DFT results

At the r2SCAN meta-GGA level, the strontium copper selenide SrCuSe2 (Cmcm) (biaxially strained by +2.4% in the (001) plane, cell otherwise fixed) shows a mean density of states in a window of roughly ±0.2 eV centred on EF of 0.140 states/eV per atom, a strain energy per atom of 8.717 meV/atom and an avg. in-plane stress (+ = tension) of 2.162 GPa.
According to r2SCAN meta-GGA, ordered Ga0.25Al0.75P0.75As0.25 (R3m) has a compression modulus of 86 GPa.
According to HSE06 hybrid DFT, intermetallic TiMo4In (F-43m) has a computed band gap of 0.00 eV.
At the MN15 level, Ba2CuInO3S (P4/nmm) (+4.5% shear strain between [110] and [001]) shows a median ħω of optical transitions of 9.685 eV.
At the DFT-LDA level, WVNbTaTe8 (Cm) (under biaxial strain of +4.5% in the (100) plane) shows a computed band gap of 0.00 eV.
At the HSE06 hybrid DFT level, CdCu2GeS2Te2 (Ama2) (remark: doubtful) shows a computed lowest direct bandgap of 0.373 eV.
According to evGW0@r²SCAN, the silver indium fluoride Ag2InF5 (Cmcm) has a computed band gap of 4.24 eV.
At the r2SCAN meta-GGA level, intermetallic Yb2AgAuIn4 (Amm2) (+3% axial strain along [010] at fixed cross-section) shows an average distance from each atom to its closest neighbor of 2.912 Å, a minimum distance from Ag to its nearest neighbors of 2.845 Å and a first-shell Ag bond distance (max.) of 3.299 Å.
At the DFT (PBEsol) level, the neptunium silicide NpSi2 (C2/c) (under uniaxial strain of +3.6% in the [010] direction) shows a lattice constant a of 5.504 Å, a lattice parameter b of 5.678 Å, a c-axis lattice parameter of 7.428 Å, a crystal density of 9.000 g/cm3, an average distance from each atom to its closest neighbor of 2.512 Å and a minimum distance from Np to its nearest neighbors of 2.974 Å. Measurements on unstrained NpSi2 (ThSi2 type, I41/amd) find a density of 9.03 g/cm³ (X-ray).
At the rVV10 level, C3I3P3 (R-3c) (at p = 3 GPa) shows a directional harmonic mean hole mass ⟨1/mh*⟩⁻¹ of 0.914 mₑ.
According to HSE06 hybrid DFT, the rubidium strontium tin sulfide Rb2SrSn2S4 (C2/m) (under biaxial strain of -1% in the (001) plane) has a computed band gap of 1.33 eV.
At the DFT (PBEsol) level, Pb2HfZrO6 (P4/mmm) shows a volume per atom of 14.0 Å³/atom.
At the HSE06+D3(BJ) level, C4H4GaI3N2 (P-1) (under biaxial strain of -1.6% in the (001) plane) (remark: doubtful: the result may have an error that comes from the set-up or the analysis) shows an average electron effective mass of 5.50 mₑ.
At the HSE06 hybrid DFT level, intermetallic Fe12NiPd3 (Pm-3m) (lattice fixed to that of Fe12Co3Ni) shows a mean density of states in a window of roughly ±0.4 eV centred on EF of 0.383 states/eV per atom, an electron spin polarization in an energy window around EF of -37.72 % and a maximum local spin moment of 3.317 Bohr magnetons.
At the DFT (PBEsol) level, Sn3Si3P8 (Pm) shows a volume per atom of 22.9 Å³/atom.
At the PBEsol+DMFT level, L10-ordered AuFe shows a computed band gap of 0.00 eV.
At the r2SCAN meta-GGA level, Ca4TeSF4 (Cmmm) (+1.2% uniaxial strain along [010]) shows an energy at which optical absorption first reaches 10 per micrometre of 3.634 eV, a reflectivity at 589 nm of 13.70 %, an optical constant n at 589 nm of 2.175, an optical constant k at λ = 589 nm of 0.000, an optical constant n at 193 nm of 1.770 and an optical constant k at λ = 193 nm of 1.857.
According to HISS, PtTi (P213) has a computed band gap of 0.00 eV.
According to HSE06 hybrid DFT, intermetallic VAu2 (Cmcm) has a mean density of states in a window of roughly ±0.4 eV centred on EF of 0.326 states/eV per atom and a maximum local spin moment of 2.510 Bohr magnetons.
At the r²SCAN-L level, the tantalum iron antimonide Ta6FeSb2 (P-62m) shows a volume per atom of 18.0 Å³/atom.
According to DFT (PBEsol), the magnesium cadmium zinc sulfide MgCd3Zn2S6 (P3m1) (remark: without LO-TO splitting) has a top zone-centre optical mode of 381 cm^-1.
At the DFT (PBEsol) level, intermetallic Au2Ag2Sn3 (Amm2) shows a mean density of states in a window of roughly ±0.2 eV centred on EF of 0.363 states/eV per atom.
According to TM, the calcium bismuth oxide CaBi2O6 (P-31m) has a directional harmonic mean hole mass ⟨1/mh*⟩⁻¹ of 3.712 mₑ.
At the SevenNet-0 (machine-learned potential) level, Sr2Y2O4IBr (P4mm) shows a ΔHf of -2.86 eV atom⁻¹.
According to SevenNet-l3i5 (machine-learned potential), the lanthanum yttrium lithium oxide La2YLi3O6 (C2/m) has a compression modulus of 87 GPa.
At the HSE06 hybrid DFT level, the strontium niobium nitride Sr2NbN3 (C2/c) (under biaxial strain of +2% in the (001) plane) shows a lattice constant a of 6.133 Å, a lattice parameter b of 11.46 Å, a c-axis lattice parameter of 12.40 Å, a crystal density of 4.732 g/cm3, an average distance from each atom to its closest neighbor of 2.148 Å and a minimum distance from Sr to its nearest neighbors of 2.589 Å. When Sr2NbN3 (C2/c) is measured, a = 5.986, b = 11.227, c = 12.546 Å (cell quoted from ICSD 51028, on the paper's own axes).
According to DFT (PBEsol), Cu2PbAs2 (I-42d) has a ΔHf of 0.26 eV atom⁻¹.
At the HSE06 hybrid DFT level, intermetallic TiV2Fe (Immm) shows a computed band gap of 0.00 eV.
According to DFT (PBEsol), intermetallic RuRhCo4 (C2/m) has a ΔHf of 0.49 eV atom⁻¹.
According to HSE06+D3, C4O2Se4 (P2_1/c) (at p = 3 GPa) has a volume per atom of 16.7 Å³/atom.
At the BEEF-vdW level, InScMgSiO6 (R3) shows a ΔHf of -2.62 eV atom⁻¹.
According to r²SCAN0, BiInTlLaSe4 (P2/m) has a computed lowest direct bandgap of 2.331 eV.